Q: What does DFT-PBE give for orthorhombic NbHfP in Pnma?
A: The heat of formation is -0.83 eV/atom.

Q: What does SevenNet-l3i5 (machine-learned potential) give for orthorhombic VW in Cmmm?
A: The cell volume per atom is 14.9 Å³ per atom.

Task: estimate the rev-vdW-DF2 result for tetragonal BaSnO2 in P4/nmm.
Answer: orientationally averaged effective hole mass (harmonic average) 1.760 mₑ

Task: estimate the DFT-PBEsol result for GeSi11 in R3 (remark: doubtful: the gap is so narrow that the bands may be inverted).
Answer: orientationally averaged effective hole mass (harmonic average) 0.251 mₑ

Task: estimate the SevenNet-l3i5 (machine-learned potential) result for monoclinic NbSbO5 in Cc.
Answer: G_Hill 67.11 GPa, VRH-averaged elastic modulus E 168.2 GPa, VRH Poisson's ratio 0.253, polycrystalline longitudinal sound velocity 5.989 km/s, vt (polycrystal) 3.443 km/s and ΘD (elastic) 492.6 K

Task: estimate the r2SCAN+rVV10 result for orthorhombic PdSn4 in Ccce.
Answer: cell volume per atom 23.8 Å³ per atom
Experimentally, it has a volume of 23.55 Å³/atom (diffraction).

Q: What does PBE+D3 give for rhombohedral NaLaS2 in R-3m (at 4.5 GPa)?
A: The B0 is 61 GPa.

Q: What does r2SCAN+rVV10 give for monoclinic Pt4GeSi3 in Pm?
A: The DOS within ~0.2 eV of EF is 0.215 states/eV per atom.

Task: estimate the GW (G₀W₀@LDA) result for wurtzite LiCl.
Answer: theoretical min. direct gap 8.878 eV
Measurements on LiCl (NaCl structure, Fm-3m) find a band gap of 9.3 eV.

Q: What does DFT-PBEsol give for tetragonal PbSnS2 in P4/mmm?
A: The energy relative to the R-3m ordering is 2.921 meV per atom.

Task: estimate the SCAN result for tetragonal HfSe2 in P42/mnm.
Answer: theoretical energy gap 0.24 eV
When HfSe2 (1T) is measured, the band gap is 1.1 eV (indirect).

Task: estimate the PET-OMat-S (machine-learned potential) result for monoclinic Mg3Sc2N4 in C2/c.
Answer: cell volume per atom 12.7 Å³ per atom

Task: estimate the DFT-PBEsol result for monoclinic GaY3N4 in Pm.
Answer: crystallographic density Dx 5.219 g/cm³, avg. NN distance rNN 2.117 angstrom, cell length a 5.006 angstrom, cell length b 3.757 angstrom, unit-cell parameter c 6.640 angstrom and β (conventional cell) 90.02 °

Task: estimate the PET-OMAD-S (machine-learned potential) result for tetragonal Sb2Se in I41/amd.
Answer: B0 55 GPa

Q: What does DFT-PBEsol give for tetragonal CdAlGaTe4 in I-4?
A: The cell length a is 6.111 angstrom, the unit-cell parameter c is 11.85 angstrom, the crystallographic density Dx is 5.399 g/cm³ and the avg. NN distance rNN is 2.661 angstrom.

Q: What does DFT (LDA) give for InGa2Sb2As in P3m1 (at 6 GPa) (remark: doubtful: the gap is so narrow that the bands may be inverted)?
A: The CBM effective mass is 0.03 mₑ.

Q: What does DFT-PBEsol give for trigonal YScInN3 in P-3m1 (P-3m1 site ordering, fraction of unlike pairs = 33%)?
A: The heat of formation is -1.24 eV/atom.

Task: estimate the DFT-PBEsol result for tetragonal Mg2ZnN2 in I4/mmm.
Answer: cell volume per atom 11.9 Å³ per atom

Task: estimate the DFT-PBE result for hexagonal GaB5N3Sb3 in P-6m2.
Answer: DOS within ~0.4 eV of EF 0.239 states/eV per atom

Q: What does DFT-r2SCAN give for double perovskite LiSr2ReO6 in Fm-3m (uniaxial [111] strain of +2%) (remark: doubtful)?
A: The orientationally averaged effective hole mass (harmonic average) is 1.646 mₑ.

Q: What does GW (G₀W₀@PBE) give for monoclinic HfZrS2Se2 in Cm?
A: The theoretical energy gap is 1.15 eV.

Task: estimate the HSE06@PBE result for tetragonal ZrSe2 in P42/nmc.
Answer: theoretical min. direct gap 1.464 eV
As measured, ZrSe2 (P-3m1) has a smallest direct gap of 1.61 eV.

Task: estimate the DFT (LDA) result for monoclinic ZrVSe4 in Pc ((001)-plane biaxial strain: -0.8%).
Answer: DOS within ~0.4 eV of EF 0.383 states/eV per atom, spin polarization near the Fermi level 68.56 %, largest local magnetic moment (spin contribution) 1.454 μB, strain-induced change in total energy 1.086 meV per atom and ⟨σ∥⟩ (tension positive) -1.036 GPa

Task: estimate the rigid-ion Morse (force field) result for Zr2TiGeO8 in Cm (at 10 GPa).
Answer: cell volume per atom 12.8 Å³ per atom